Calculated properties

Formula  Symmetry  System  experiment  Theory  Remark  Result
AsNb5P5Ta  #8  +0.75% isotropic strain within the (010) plane  -  PBEsol  -  calculated band gap 0.0 eV
HfNbO4  #59  (001) in-plane biaxial strain of +1.5%, no out-of-plane cell relaxation  -  PET-OMAD-S (machine-learned potential)  -  energy relative to the unstrained cell 8.772 meV/atom; mean in-plane stress, positive in tension 8.626 GPa
rock-salt CaSe  #225  -  smallest direct gap 4.9 eV (NaCl type, single crystal, 2 K, direct gap at X point)  HSE06@PBE  -  calculated smallest direct gap 4.181 eV
In4SSe2Te  #156  -  -  MACE-MPA-0+D3(BJ) (machine-learned potential)  -  lowest optical phonon at the zone centre (negative if imaginary) 17.46 cm⁻¹
CCr2N2Ta  #38  -  -  MACE-MPA-0 (machine-learned potential)  -  bulk modulus 260 GPa
face-centered cubic Au  -  -  volume 16.88 Å³/atom (293 K, diffraction)  MACE-MPA-0 (machine-learned potential)  -  volume 18 Å³/atom
CHfSiTi  #160  P = 6 GPa  -  r2SCAN  -  volume 14 Å³/atom
BeLa2P2Te  #187  -  -  HSE06@PBE  -  calculated band gap 2.1 eV
Ba3O9Pb2Zr  #123  -  -  PBE  -  formation energy -2.2 eV/atom
AuLiN2Pb  #115  -  -  PET-OMat-S (machine-learned potential)  -  formation energy 0.7 eV/atom
2H-BaMnO3  #194  -  ordered moment 1.31 μB (for Mn, 1.7 K, neutron powder diffraction)  PBEsol  not the ground state  largest spin moment on one atom 2.393 μB
SnGeSe2  Pmc21  -2% uniaxial strain along [100]  -  rev-vdW-DF2  -  volume 25 Å³/atom